Computed values

PBEsol gives VMoN$_2$ (Imm2) a Poisson's ratio ν$_H$ in the Hill approximation of 0.230, a polycrystalline longitudinal sound velocity of 9.376 km/s, a S-wave velocity of the polycrystalline material of 5.552 km/s and a Debye temperature derived from elastic moduli of 875.5 K.

PBEsol predicts that half-Heusler HfNiSn has a Poisson's ratio ν$_H$ in the Hill approximation of 0.251, a polycrystalline longitudinal sound velocity of 4.854 km/s, a S-wave velocity of the polycrystalline material of 2.799 km/s and a Debye temperature derived from elastic moduli of 351.1 K. When it is measured, the Poisson's ratio is 0.223 (half-Heusler, polycrystal, hot-pressed).

r2SCAN predicts that CsBr (Pm-3m) (on the lattice of CsCl) has a Poisson's ratio ν$_H$ in the Hill approximation of 0.279, a polycrystalline longitudinal sound velocity of 3.178 km/s, a S-wave velocity of the polycrystalline material of 1.760 km/s and a Debye temperature derived from elastic moduli of 177.7 K. Experiment gives unstrained CsBr (CsCl structure, Pm-3m) a longitudinal speed of sound of 2.464 km/s (polycrystal, derived from elastic constants and density, VRH average). Experiment gives unstrained CsBr (CsCl type, Pm-3m) a transverse speed of sound of 1.413 km/s (single crystal, 286 K, Hill average of single-crystal constants, ultrasonic pulse) and a Debye temperature of 118 K (298 K, diffraction, X-ray Debye-Waller factors). Experiment gives unstrained CsBr (cubic, Pm-3m) a Poisson's ratio of 0.26 (293 K, polycrystal average from single-crystal data).

LDA gives rock-salt SrS (Fm$\bar{3}$m) a Poisson's ratio ν$_H$ in the Hill approximation of 0.238, a polycrystalline longitudinal sound velocity of 5.285 km/s, a S-wave velocity of the polycrystalline material of 3.097 km/s and a Debye temperature derived from elastic moduli of 346.3 K.

PBEsol predicts that GaP (-0.8% biaxial strain in the (001) plane) has a Poisson's ratio ν$_H$ in the Hill approximation of 0.250, a polycrystalline longitudinal sound velocity of 6.175 km/s, a S-wave velocity of the polycrystalline material of 3.564 km/s and a Debye temperature derived from elastic moduli of 434.7 K. As measured, unstrained GaP (F-43m) has a Poisson's ratio of 0.31 (single crystal), a longitudinal speed of sound of 6.32 km/s (298 K), a transverse speed of sound of 3.75 km/s and a Debye temperature of 446 K (300 K).

PBE predicts that rock-salt CaS has a Poisson's ratio ν$_H$ in the Hill approximation of 0.220, a polycrystalline longitudinal sound velocity of 6.529 km/s, a S-wave velocity of the polycrystalline material of 3.914 km/s and a Debye temperature derived from elastic moduli of 451.5 K.

PBEsol gives AlSb (F-43m) a Poisson's ratio ν$_H$ in the Hill approximation of 0.274, an empirically predicted hardness H$_V$ of 4.339 GPa, a polycrystalline longitudinal sound velocity of 4.679 km/s, a S-wave velocity of the polycrystalline material of 2.613 km/s and a Debye temperature derived from elastic moduli of 280.8 K. In experiments on it, the Poisson's ratio is 0.33 (zincblende), the Knoop hardness is 4 GPa, the longitudinal speed of sound is 4.91 km/s, the transverse speed of sound is 2.84 km/s and the Debye temperature is 292 K (zincblende, 300 K).

PBEsol gives antifluorite Na$_2$Se a Poisson's ratio ν$_H$ in the Hill approximation of 0.246, a polycrystalline longitudinal sound velocity of 4.161 km/s, a S-wave velocity of the polycrystalline material of 2.414 km/s and a Debye temperature derived from elastic moduli of 269.4 K.